the magnesium tin antimonide MgSnSb₂ (P4̄2c, No. 112) was studied in r²SCAN+rVV10, where its density ρ equals 4.68 g cm⁻³, its formation energy ΔEcp relative to the most competing phases equals 32 meV atom⁻¹ and its cohesion energy equals 2.88 eV atom⁻¹. Cu₂N₄SiSn₃ (P1̄, No. 2) was studied in r²SCAN+rVV10, where its mean atomic volume equals 18.1 A^3/atom. Within DFT-r2SCAN, the Rh-Pd-Cu compound RhPdCu₂ (Fm3̄m, No. 225) is found to have a bulk elastic modulus of 191 GPa. the Mo-Mn-Ga compound MoMnGa₈ (Pm3̄m, No. 221) (double counting: fixed, bands: pbesol, kelvin: 600) was studied in PBEsol+DMFT at 600 K with a fixed double counting, where its smaller of the magnetic-ion shares of the valence and conduction band edge states in DMFT, taken as 0 when no gap exists or a wide band sets it equals 0.00 %. Ba₂BiSbSr₂Te (Pmc2₁, No. 26) was studied in DFT-HSE06, where its computed direct band gap equals 0.41 eV. Within r²SCAN+rVV10, the platinum indium telluride Pt₂In₂Te₅ (P6₃/mmc, No. 194) is found to have a density ρ of 8.81 g cm⁻³, a formation energy ΔEcp relative to the most competing phases of 47 meV atom⁻¹, a cohesion energy of 3.75 eV atom⁻¹ and a density of states at the Fermi energy of 0.34 per eV per atom. Within BEEF-vdW, the copper zinc aluminum telluride CuZn₂AlTe₄ (I4̄2m, No. 121) is found to have a mean atomic volume of 29.4 A^3/atom. Within DFT-r2SCAN, the iron hafnium zirconium nitride FeHf₂ZrN₅ (Cmcm, No. 63) is found to have a mean atomic volume of 11.4 A^3/atom. Within DFT-HSE06, the titanium vanadium oxide TiVO₃ (R3c, No. 161) is found to have a computed VBM–CBM gap of 1.34 eV. Within r²SCAN+rVV10, the platinum aluminum chromium selenide PtAlCrSe₄ (P3m1, No. 156) is found to have a density ρ of 6.63 g cm⁻³, a formation energy ΔEcp relative to the most competing phases of 113 meV atom⁻¹, a cohesion energy of 4.17 eV atom⁻¹ and a density of states at the Fermi energy of 0.23 per eV per atom. Within r²SCAN+rVV10, the radium barium gold antimonide Ra₂Ba₄Au₃Sb₃ (P3̄m1, No. 164) is found to have an enthalpy of formation of -1.06 eV atom⁻¹. Within r²SCANh, the cesium gallium telluride CsGaTe₂ (C2/c, No. 15) is found to have a magnetic moment of 0.00 μB/atom. Within DFT-HSE06, beta-tellurium dioxide (Pbca, No. 61) is found to have a computed VBM–CBM gap of 3.34 eV. Experimentally, it has an optical gap of 3.7 eV (optical absorption). the lithium calcium silicide LiCaSi₂ (Pnma, No. 62) was studied in r²SCAN+rVV10, where its shear modulus μ equals 36 GPa and its Young's modulus equals 88 GPa. Cu₂Ge₃O₈ (C2/m, No. 12) was studied in r²SCAN+U (remark: not an altermagnet), where its degree of spin polarisation of a current flowing in the best direction equals 0.00 %, its maximum altermagnetic spin splitting equals 0.00 eV and its mean altermagnetic spin-splitting energy ⟨ΔE⟩ equals 0.000 eV. Within DFT-r2SCAN, O₆Pt₂Te (P31m, No. 157) is found to have an enthalpy of formation of -0.63 eV atom⁻¹.